{"formula": "CCo2Te", "sg": "Pmn2_1", "xc": "DFT (PBE)", "theoretical E_gap [eV]": 0.0}
{"formula": "layered perovskite O4Sr2Ti", "case": "(100) plane strained biaxially by +1.5%, remaining dimensions unchanged", "xc": "B3LYP", "theoretical E_gap [eV]": 3.7, "measured": "unstrained O4Sr2Ti (K2MgF4-type layered perovskite, I4/mmm): band gap 3.46 eV (powder, diffuse reflectance spectroscopy)"}
{"formula": "Hf2KLaO6", "sg": "Amm2", "xc": "HSE06@PBE", "theoretical E_gap [eV]": 5.5}
{"formula": "PtSe4Sn", "case": "atomically thin sheet, ΔL/L_0 = +2.4% along the in-plane direction orthogonal to a shortest lattice vector, other dimensions clamped", "xc": "PBE0@PBE", "theoretical E_gap [eV]": 2.1}
{"formula": "ordered ZrSe1.5S0.5", "sg": "Cm", "case": "biaxially strained by +0.5% in the (100) plane", "xc": "HSE06@PBE", "theoretical E_gap [eV]": 1.0}
{"formula": "N3NbTiV", "sg": "Imm2", "case": "+1.12% shear deformation between [100] and [001]", "xc": "DFT (r2SCAN)", "theoretical E_gap [eV]": 0.0}
{"formula": "orthorhombic Se2Si", "xc": "GW (G₀W₀@PBE)", "theoretical E_gap [eV]": 3.2, "measured": "Se2Si (phase not stated): band gap 2.4 eV"}
{"formula": "Ba2S6SiV", "sg": "P-3m1", "case": "using the Ba2TiVS6 cell parameters", "xc": "DFT-LDA", "theoretical E_gap [eV]": 0.0}
{"formula": "rutile O2Ti", "sg": "P4_2/mnm", "case": "biaxially strained by +1% in the (001) plane", "xc": "DFT (PBE)", "theoretical E_gap [eV]": 1.9, "measured": "unstrained O2Ti (rutile, P42/mnm): band gap 3.0 eV (direct)"}
{"formula": "AlO4Ta", "sg": "P-42_1m", "case": "using the AlVO4 cell parameters", "xc": "DFT (PBE)", "theoretical E_gap [eV]": 3.7}
{"formula": "ordered Si0.5Ge0.5", "sg": "C2/m", "case": "biaxially strained by +0.75% in the (100) plane", "xc": "GLLB-SC", "theoretical E_gap [eV]": 0.9, "measured": "Si0.5Ge0.5 (alloy, amorphous): optical gap 1.43 eV (film, hydrogenated a-Si,Ge:H, about 50 at.% Ge, magnetron sputtered, Tauc plot)"}
{"formula": "α-AlC2Ti3", "case": "biaxially strained by -1% in the (0001) plane", "xc": "DFT (PBEsol)", "theoretical E_gap [eV]": 0.0, "measured": "unstrained AlC2Ti3 (MAX phase, P63/mmc): band gap 0 eV (a metal, no gap)"}